[MACE-MPA-0 (machine-learned potential)] SrTi3O6 (space group P4/mmm): bulk modulus B0 = 178 GPa
[rev-vdW-DF2] Al2B2N3P (space group Pmm2) (remark: doubtful): mh* (harmonic average over directions) = 0.969 m₀
[GGA-PBEsol] KBiF4 (space group Cmmm): bulk modulus B0 = 30 GPa
[GGA-PBE] Nb2CS2, two-dimensional structure, uniaxial strain εxx = +2%, x ∥ shortest lattice vector: electronic density of states near the Fermi level (within about 0.2 eV) = 0.287 states/eV per atom
[r²SCAN] CdPdAl2 (space group Fm-3m) (remark: without LO-TO splitting): highest-frequency Γ mode without LO–TO splitting = 214 cm-1
[DFT-LDA] TaGeC2 (space group P63mc): calculated bandgap = 0.00 eV
[DFT-LDA] TiSn3S4Te4 (space group C2/m): electronic density of states near the Fermi level (within about 0.4 eV) = 0.444 states/eV per atom
[MS2] Cu6SeS5 (space group P3m1) (remark: doubtful: it includes the strain energy of another functional's geometry): heat of formation = -0.11 eV/atom
[PET-MAD-S 1.6 (machine-learned potential)] Sc4InN5 (space group R-3m): average volume per atom = 11.5 Å³/atom
[GGA-PBE] VTaC2 (space group R-3m): electronic density of states near the Fermi level (within about 0.2 eV) = 0.423 states/eV per atom, average band velocity magnitude at EF = 4.768 10⁵ m/s
[GGA-PBE] In4GaAl2P7 (space group R3m), at 2 GPa: average volume per atom = 23.7 Å³/atom
[rev-vdW-DF2] KNaAl2Te4 (space group I422): lowest ω_opt(Γ) (< 0 if imaginary) = 49.31 cm-1
[GGA-PBEsol] Sc2InAl3Mg3O12 (space group Cm), (001) biaxial strain, ε = +1%: CBM effective mass = 0.40 m₀
[PET-OMAD-S (machine-learned potential)] Ni3Al4 (space group C2/m), (100) biaxial strain, ε = -1.2%: average volume per atom = 14.0 Å³/atom
[GGA-PBE] Ca2PbSnO6 (space group P4/mmm): heat of formation = -1.75 eV/atom
[r²SCAN] PbZnTe2 (space group R-3m), at 2 GPa: electronic density of states near the Fermi level (within about 0.2 eV) = 0.127 states/eV per atom
[HSE06@PBE] FeSi-type RuSi (space group P213): calculated bandgap = 0.37 eV [expt.: band gap 0.31 eV (activated resistivity)]
[r²SCAN] tetragonal BaTiO3 (space group P4mm) (remark: doubtful: it includes the strain energy of another functional's geometry): relative energy E_rel (reference: R3m structure) = 0.80 meV atom⁻¹
[MACE-MPA-0 (machine-learned potential)] spinel LiTi2O4 (space group Fd-3m), +1.5% biaxial strain in the (001) plane: strain energy Es = 2.746 meV atom⁻¹, average of the two in-plane principal stresses (tension taken as positive) = 2.682 GPa
[GGA-PBE] TmNiGa4 (space group Cmcm): cell length a = 4.083 Å, cell length b = 15.14 Å, length of lattice vector c = 6.591 Å
[optB88-vdW] Ca3TiCAs2 (space group P-6m2), under 1 GPa pressure (remark: not the ground state): magnetic moment per atom = 0.17 μB per atom
[PW91] GaAl3N4 (space group P3m1), (0001) biaxial strain, ε = +1.5%: mh* (harmonic average over directions) = 0.604 m₀, strain energy Es = 6.313 meV atom⁻¹, average of the two in-plane principal stresses (tension taken as positive) = 5.987 GPa
[mBJ] OsSnSe (space group Pmn21) (remark: doubtful): mh* (harmonic average over directions) = 1.055 m₀
[GGA-PBEsol] IrNiGe2 (space group Pmn21), (001) biaxial strain, ε = +2%: calculated bandgap = 0.00 eV